Simulation summary

Ti2InC (P63/mmc) was studied in DFT-LDA, where its modulus of elasticity in shear (isotropic) equals 109 GPa, its Young's modulus (isotropic average) equals 264 GPa, its Poisson's ratio (polycrystalline average) equals 0.206, its elastic tensor component C11 equals 320 GPa, its elastic tensor component C12 equals 79.4 GPa and its elastic tensor component C13 equals 68.0 GPa.
Within r²SCAN0, rutile zinc difluoride is found to have a bulk modulus B0 of 123 GPa. Experiment gives it a bulk modulus of 105.2 GPa (adiabatic).
Within PBE0, A15 Nb3Ir is found to have a volume per atom of 17 Å³/atom. When Nb3Ir (Pm-3n) is measured, the volume is 16.89 Å³/atom (diffraction).
Within PBE+D3, K2EuGeSe5 (P21/c) is found to have a formation energy per atom of -1.1 eV atom⁻¹.
Within MS2, trigonal calcium diiodide (P-3m1, no. 164) is found to have a formation energy per atom of -1.7 eV atom⁻¹. As measured, CaI2 (P-3m1) has a formation enthalpy of -127.8 kcal/mol.
orthorhombic cesium cerium cadmium selenide (CsCeCdSe3) (Cmcm, no. 63) was studied in rVV10, where its local spin moment on Ce equals 0.99 Bohr magnetons.
Within vdW-DF3-opt2, orthorhombic barium mercury sulfide (BaHgS2) (Pmc21, no. 26) is found to have a volume per atom of 28 Å³/atom. In the lab, it shows a volume of 27.86 Å³/atom (296 K, diffraction).
Within DFT-LDA, scheelite-type barium tungsten oxide (I41/a, no. 88) is found to have a formation energy per atom of -2.9 eV atom⁻¹. As measured, BaWO4 (I41/a) has a formation enthalpy of -402 kcal/mol (298 K).
cubic silver(I) phosphate (P-43n, no. 218) was studied in GGA-PBE, where its unit-cell edge length a equals 6.109 Å. As measured, it has a = 6.026 Å (diffraction).
tetragonal OsAl2 intermetallic (I4/mmm, no. 139) was studied in r2SCAN meta-GGA, where its formation energy per atom equals -0.6 eV atom⁻¹.
Within r²SCAN+rVV10, Reuss's bound, as under hydrostatic pressure, 3R-copper(I) chromite is found to have a bulk modulus B0 of 161 GPa. Experimentally, it has a bulk modulus of 156 GPa (delafossite, powder, 298 K, 3rd-order Birch-Murnaghan fit, high-pressure XRD).
trigonal caesium hexafluorohafnate (P-3m1, no. 164) was studied in HSE06+D3, where its unit-cell edge length a equals 6.359 Å and its c equals 4.959 Å. Experimentally, it has a = 6.39, c = 5 Å (diffraction).
Ba2GdInTe5 (Cmc21) was studied in r²SCAN0, where its calculated minimum direct energy gap equals 2.34 eV.
Within HSE06+D3, T1-pentamolybdenum trisilicide is found to have a formation energy per atom of -0.5 eV atom⁻¹. Experimentally, Mo5Si3 (I4/mcm) has a formation enthalpy of -280.3 kJ/mol.
Within HSE06 hybrid DFT, mullite-type Bi2Fe4O9 is found to have a formation energy per atom of -1.6 eV atom⁻¹.
Within HSE06+D3, orthorhombic lead dichloride is found to have a calculated minimum direct energy gap of 4.98 eV. Experiment gives it a band gap of 4.86 eV (probably a direct gap, at an unstated temperature, from optical spectra, on microcrystals embedded in NaCl).
spinel LiTi2O4 (Fd-3m) was studied in vdW-DF3-opt2 (remark: without LO-TO splitting), where its highest optical phonon frequency at Γ equals 626 cm⁻¹. In the lab, LiTi2O4 (Fd-3m) shows a highest zone-centre phonon of 625.4 cm⁻¹ (film, 294 K, polarised Raman scattering).
Mn3Al2Si3O12 garnet was studied in DFT-LDA, where its calculated minimum direct energy gap equals 1.98 eV.
Within B3LYP, B20 osmium monosilicide is found to have a calculated minimum direct energy gap of 1.52 eV. Measurements on it find a band gap of 0.34 eV (cubic).
Within revPBE, cubic ferrosoferric oxide is found to have a formation energy per atom of -1.2 eV atom⁻¹. Experiment gives it a formation enthalpy of -1118.4 kJ/mol (magnetite, α, 298 K).
Within HSE06 hybrid DFT, B1 silver(I) chloride is found to have an elastic tensor component C33 of 53.9 GPa, an elastic tensor component C44 of 7.6 GPa and an elastic tensor component C66 of 7.6 GPa. Experimentally, AgCl (Fm-3m) has a C44 of 6.2 GPa (295 K).
Within r2SCAN meta-GGA, orthorhombic monocalcium gallate (Pna21, no. 33) is found to have an electronic dielectric constant of 3.29.
cubic Laves phase MgCu2 was studied in PET-OMATPES (a learned potential that was trained on r²SCAN), at its own relaxed structure and not DFT's, where its formation energy per atom equals -0.1 eV atom⁻¹. Experimentally, it has a formation enthalpy of -38.09 kJ/mol (calorimetry).
Within GGA-PBEsol, ε-Cu3Sn (Cmcm) is found to have a volume per atom of 14 Å³/atom. When Cu3Sn (Cmcm) is measured, the volume is 14.29 Å³/atom (293 K, diffraction).